Simulation summary

DFT-PBE run on HfZr2CN2 in Immm, (001) surface, 9.8 Å film finished: surface energy = 2.3 J/m²
DFT (r2SCAN) run on GaAl4Sb5 in R3m finished: hole mass (harmonic mean over directions) = 0.165 m_e
DFT-PBE run on HfTi3O8 in P2/m, Nb(Ti) (site 1 of 2), 1 out of 6 finished: calculated widest gap near the Fermi level = 2.138 eV, calculated gap between filled and empty levels = 0.000 eV
PBE+D3(BJ) run on Mn2VSbTe5 in P3m1, 2D form, 1 layer thick finished: density of states within about 0.2 eV of the Fermi level = 0.647 states/eV per atom, spin polarisation near the Fermi level = 57.24 %, largest spin moment on one atom = 4.072 μB
PET-OMAD-S+D3(BJ) (machine-learned potential) run on In2Ga5P5As2 in Cm, Ge substituting for As (site 2 of 2), 1 in 6 finished: substitution energy = 1.1 eV
DFT-PBE run on Pt2GeSi, (100)-oriented film, ~8 Å thick ({110} of the parent tetragonal lattice), outermost Ge replaced by Ti finished: density of states within about 0.2 eV of the Fermi level = 0.497 states/eV per atom
hybrid DFT (HSE06) run on SnSb2Se2Te2 in R3m finished: calculated band gap = 0.2 eV
HSE06@PBE run on PAsO4 in Pnma, 2D form, number of layers: 2 finished: ionization energy = 10.0 eV
DFT (LDA) run on Cu2InGaO4 in P-3m1, Si(Ga), 1 out of 4 finished: calculated gap between filled and empty levels = 0.000 eV
PET-OMat-S (machine-learned potential) run on rock-salt PbTe in Fm-3m finished: volume = 35 Å³ per atom; vs measured: volume 33.60 Å³/atom (diffraction)
r²SCAN+rVV10 run on B2 ScAg in Pm-3m finished: density of states within about 0.2 eV of the Fermi level = 0.706 states/eV per atom, mean Fermi velocity = 5.261 10⁵ m/s
GLLB-SC run on orthorhombic GeS in Pnma, 2D form, number of layers: 3 finished: calculated band gap = 2.4 eV; vs measured: GeS (Pnma): band gap 1.6 eV (nanostructure, 60 layers, absorption edge)